First-principles data

* cubic indium oxide, Hf at the In position (site 1 of 2), sublattice concentration 1/16: HSE06 computed largest energy gap near the Fermi level 2.509 eV, computed E_gap (HOMO-LUMO) 0.000 eV [expt.: undoped In2O3 (cubic, Ia-3): band gap = 2.8 eV]
* rhombohedral Sc2FeCo3 in R-3m, Ti at the Sc position, sublattice concentration 1/8: PBEsol+DMFT largest long-lived d-shell local moment in the paramagnetic state 1.437 Bohr magnetons, largest instantaneous d-shell moment m_inst 2.174 Bohr magnetons
* orthorhombic Hf3P in Cmcm: PBEsol lowest q = 0 optical phonon frequency ν_opt (minus sign if imaginary) 85.07 cm^-1
* monoclinic K2NaInAs2 in C2/c, neutral In antisite on the K site, 24 atoms/cell: HSE06 computed largest energy gap near the Fermi level 1.387 eV, computed E_gap (HOMO-LUMO) 1.387 eV
* Hf3Rh2PdGaAl2 in Amm2, (010) surface, 6.2 Å film: r²SCAN+D3(BJ)-ATM+SOC E_vac − EF 4.2 eV
* hexagonal lithium cadmium borate, neutral missing Cd atom, relative to the pure elements, supercell of 36 atoms: r2SCAN E_f 5.3 eV
* triclinic TaMo3Se7Cl in P1, middle one of the dopant pairs: r2SCAN density of states within about 0.4 eV of the Fermi energy 0.466 states/eV per atom
* Pb4Cd3SnSe8 in Pm, neutral Cd vacancy (site 3 of 3), 32-atom cell, from the pure elements: MACE-MPA-0 (machine-learned potential) E_f 1.0 eV
* rhombohedral LaYO2 in R-3m, (11-20) surface, thickness t = 13.4 Å: PBEsol γ_surf 0.9 J m⁻²
* hexagonal tin (Sn) in P6_3/mmc: PET-OMAD-S (machine-learned potential) mean atomic volume 35 Å3/atom [expt.: Sn (I41/amd): volume = 27.06 Å³/atom (298 K, diffraction)]
* orthorhombic Cs2KRbMg2Cd2Sb4 in Fmm2: PBEsol+D3(BJ) ΔH_mix relative to CsRbMgCdSb2 (Pmm2) and CsKMgCdSb2 (Pmm2) -0.103 meV atom⁻¹
* monoclinic Cs2Pb2STe2 in C2/m, (010) surface, thickness t = 5.2 Å: HSE06 electron affinity (EA) 1.6 eV
* cubic HfTaFe4 in F-43m, Nb at the Ta position, doped with 25% niobium: MS-PBEl density of states within about 0.4 eV of the Fermi energy 0.768 states/eV per atom, spin polarisation of the electronic states near the Fermi level -21.78 %, total spin magnetic moment of the cell 26.45 Bohr magnetons, highest spin moment of any atom 1.995 Bohr magnetons
* wurtzite cadmium sulfide, Re at the Cd position, sublattice concentration 1/18: AM05 (remark: doubtful: it includes the strain energy of another functional's geometry) substitutional energy 4.3 eV
* monoclinic TeOSe in P2_1/m, P at the Se position, sublattice concentration 1/8: r²SCAN+D3(BJ) total spin magnetic moment of the cell 1 Bohr magnetons, highest spin moment of any atom 0.506 Bohr magnetons
* tetragonal BaPtGa in P4/nmm, (100) surface, thickness t = 6.9 Å: HSE06 (remark: doubtful: it includes the strain energy of another functional's geometry) γ_surf 0.6 J m⁻²
* tetragonal NiAu3 in P4/mmm, neutral missing Au atom (12-fold site), gold-rich, 32 atoms/cell: PBEsol E_f 0.8 eV
* monoclinic rubidium superoxide (RbO2) in C2/c, (010) surface, thickness t = 9.0 Å: LDA (remark: doubtful: it includes the strain energy of another functional's geometry) γ_surf 0.4 J m⁻²
* orthorhombic CsUTiTe5 in Pmma: HSE06 net magnetization 0.3 μB/atom
* CuFeSb, (100) thin film, approximately 8 Å thick, with Mn on the outermost Cu sites: r2SCAN density of states within about 0.2 eV of the Fermi energy 0.700 states/eV per atom, spin polarisation of the electronic states near the Fermi level -38.39 %, highest spin moment of any atom 3.939 Bohr magnetons
* PtCuAl4 in C2/m, (100) surface, 13.4 Å film: r2SCAN E_vac − EF 4.3 eV
* WC-type hafnium monosulfide, (11-20) surface, thickness t = 11.7 Å: r²SCAN+SOC density of states within about 0.2 eV of the Fermi energy 0.545 states/eV per atom
* Si7C4Ge3 in R3: r2SCAN ΔHf 0.1 eV/atom
* BaSrBiSbO6 in R3, Ge substituting for Bi, 1 in 4: HSE06 (remark: doubtful: a hybrid seldom loses a moment, so this one has probably kept a false state from its start) computed largest energy gap near the Fermi level 1.440 eV, computed E_gap (HOMO-LUMO) 0.000 eV, total spin magnetic moment of the cell 0.000 Bohr magnetons, highest spin moment of any atom 0.000 Bohr magnetons
* pyrochlore gadolinium titanate, Sr at the Gd position, sublattice concentration 1/8: PBEsol lattice parameter along the a axis 10.15 Å, average distance from the dopant site to its 2 nearest neighbors 2.312 Å, per-atom volume change ΔV/V0 0.889 %
* trigonal Hf6CO2 in P-31m: vdW-DF2 density of states within about 0.4 eV of the Fermi energy 0.742 states/eV per atom
* Al3InPAsSb2 in Amm2: PET-OMat-S (machine-learned potential) vL (polycrystal) 4.764 km/s, polycrystalline shear wave velocity 2.680 km/s, θD from the mean sound velocity 294.7 K
* tetragonal HfTi4C5 in I4/m: HSE06 computed band-gap energy 0.0 eV
* Ti5ZnSb2 in I4/mcm: LDA (remark: doubtful: it includes the strain energy of another functional's geometry) ΔHf -0.5 eV/atom
* monoclinic Nb3CoSb in P2_1/m: PBEsol polycrystalline shear wave velocity 2.668 km/s, θD from the mean sound velocity 343.9 K
* monoclinic Mn3FeB2C2 in Pm: r2SCAN net magnetization 1.4 μB/atom
* tetragonal Sr2AuSb in P4/mmm, neutral missing Sr atom, relative to the pure elements, supercell of 32 atoms: PBEsol E_f 2.6 eV